First-principles data

compound	symmetry	system	functional	remark	theoretical band gap [eV]	observed
ZrSeS	P-3m1	-	r²SCAN+rVV10	-	0.54	band gap = 1.46 eV (single crystal, n-type, approximate)
CdVF4	P21/c	-	HSE	-	1.40	-
Pb2InSbO6	R3	-	DD-r²SCANH with spin-orbit coupling	-	3.64	-
lithium yttrium iodide (Li3YI6)	C2	-	HSE	-	4.06	-
TlGa4As2P3	C2	-	HSE	-	1.53	-
Cs2CaMgBi2	Ibam	-	HSE	-	1.41	-
La3AcN2Te3	Cm	-	HSE06 with spin-orbit coupling	-	1.37	-
MgFeInTe4	P3m1	-	HSE	-	0.86	-
NbOs	Pm-3m	-	r²SCAN	-	0.00	NbOs (phase not stated): band gap = 0 eV (a metal, no gap)
K2W3Mo3Se6	P321	-	HSE	-	0.60	-
Cs2RbTlBr6	Fm-3m	-	HSEsol	-	2.81	-
Li2BaF4	P2	start: r²SCAN	GW (G0W0 from r²SCAN)	-	11.10	-
NdP5	P21/m	-	r²SCAN	4f levels left out	0.17	-
caesium cadmium bromide (CsCdBr3)	P63/mmc	-	an optimally tuned hybrid with spin-orbit coupling	-	5.53	optical gap = 4.1 eV (experimental value quoted from earlier work)
TiNiGa	P-62m	spin-restricted	r²SCAN	-	0.00	-
NaNbSe2	P63/mmc	-	HSE	-	1.00	-
LuHfNbO6	P312	-	GW (G0W0 from r²SCAN)	-	5.50	-
Rh3PS4	Cc	-	HSE	-	1.17	-
Ti5Sn2S12	C2/m	-	HSE	-	0.37	-
IrTeBr	P3m1	-	HSE	-	2.00	-
LiLaRh4B4	F222	-	GGA-PBE	-	0.00	-
Sr2CoO4	I4/mmm	-	HSE	-	0.00	-
Nb2AsTe2	R-3m	-	r²SCAN+rVV10	-	0.00	-
potassium chromium trifluoride (KCrF3)	Pnma	-	r²SCAN+rVV10	-	1.42	-
monoclinic lutetium(III) oxide	-	-	r²SCAN	-	4.50	Lu2O3 (cubic, Ia-3): band gap = 5.8 eV
Ba2AuN	P-3m1	-	HSE	-	0.91	-
CsS2O6F	P1	-	HSE	-	6.90	-
Hf2SbS5Br	Pc	-	GGA-PBE	-	1.17	-
vanadyl arsenate (VO(AsO4))	Cc	-	r²SCAN+U	-	2.33	-
ordered Ba0.5Sr0.5Cl2O2	Pmn21	-	HSE	-	6.80	-
Cs3YF6	R-3	-	r²SCAN	-	6.76	-
Y2Pd3Te3	Cc	-	HSE	-	1.10	-